Simulation summary

cubic Hg₂Ta₂O₇ (space group Fd3̄m) by HSE06 hybrid DFT -> heat of formation -2.00 eV/atom
tetragonal Ta₂W₇Si₁₈ (space group P4₂/mmc), no spin by r2SCAN meta-GGA -> heat of formation -0.33 eV/atom
monoclinic Ti₃VMo (space group C2/m) by r2SCAN meta-GGA -> heat of formation -0.04 eV/atom
tetragonal NdBi₂O₄Cl (space group P4/mmm) by r2SCAN meta-GGA -> heat of formation -2.17 eV/atom
tetragonal CuIn₅S₈ (space group P4̄2m) by r2SCAN meta-GGA -> heat of formation -0.70 eV/atom
Mg2ZnSe2S (space group Cmc21) by HSE06+D3 -> heat of formation -1.26 eV/atom
GaSb, no spin by r2SCAN+rVV10 -> heat of formation -0.20 eV/atom [expt.: GaSb (cubic, F-43m): formation enthalpy = -42 kJ/mol]
tetragonal Mg₃In₅ (space group I4/mmm) by r2SCAN meta-GGA -> heat of formation -0.10 eV/atom
orthorhombic CsNa₅Bi₂ (space group Immm) by r2SCAN+rVV10 -> heat of formation -0.46 eV/atom
Mg2HgCdS4 (space group I-42m) by r2SCAN meta-GGA -> heat of formation -1.07 eV/atom
Y4C5 (space group P2/m), no spin by r2SCAN meta-GGA -> heat of formation -0.47 eV/atom
monoclinic SrFeTeO₆ (space group C2) by r2SCAN+rVV10 -> heat of formation -1.85 eV/atom
Sr2YTaO6 (space group P21/c) by r2SCAN meta-GGA -> heat of formation -3.47 eV/atom
Mg2WO5 (space group Cmcm) by HSE06 hybrid DFT -> heat of formation -2.48 eV/atom
orthorhombic SrZn₂As₂ (space group Pnma) by r2SCAN meta-GGA -> heat of formation -0.79 eV/atom
marcasite-type RuTe₂ by r2SCAN meta-GGA -> heat of formation -0.40 eV/atom [expt.: RuTe2 (pyrite type, Pa-3): formation enthalpy = -179 kJ/mol (298 K)]
1T-Sc₂CCl₂ by r2SCAN+rVV10 -> heat of formation -1.88 eV/atom
tetragonal YRuIn₅ (space group P4/mmm) by r2SCAN meta-GGA -> heat of formation -0.40 eV/atom
triclinic MgNi₈Co₃(PO₄)₈ (space group P1) by r2SCAN+U -> heat of formation -2.09 eV/atom
tetragonal Li₃PS₄ (space group I4̄2m) by r2SCAN+rVV10 -> heat of formation -1.07 eV/atom
orthorhombic MoB (space group Pmma) by r2SCAN meta-GGA -> heat of formation -0.05 eV/atom [expt.: MoB (I41/amd): formation enthalpy = -0.5384 eV/atom (powder, 298 K)]
hexagonal Zr (space group P6̄m2), no spin by r2SCAN meta-GGA -> heat of formation 0.08 eV/atom
CaSc2O4 (space group Pnma) by r2SCAN+rVV10 -> heat of formation -3.76 eV/atom
tetragonal K₂MgGeTe₄ (space group I4̄2m) by r2SCAN+rVV10 -> heat of formation -0.85 eV/atom
tetragonal Ga₂GeS (space group I4̄2d) by r2SCAN+rVV10 -> heat of formation -0.37 eV/atom
6H-CaAlSi by DFT (PBEsol) -> heat of formation -0.40 eV/atom
Pb2La2O7 (space group Fd-3m) by r2SCAN meta-GGA -> heat of formation -2.33 eV/atom
orthorhombic K₃ScSb₂ (space group Ibam) by r2SCAN+rVV10 -> heat of formation -0.77 eV/atom
Ba3CaIr2O9 (space group P-3m1) by r2SCAN meta-GGA -> heat of formation -2.20 eV/atom
TiPdAl (space group P63/mmc) by r2SCAN+rVV10 -> heat of formation -0.69 eV/atom
triclinic BiSc₁₆In₁₅S₄₈ (space group P1) by HSE06+D3 -> heat of formation -1.40 eV/atom
MgHfO3 (space group R3c) by r2SCAN+rVV10 -> heat of formation -3.49 eV/atom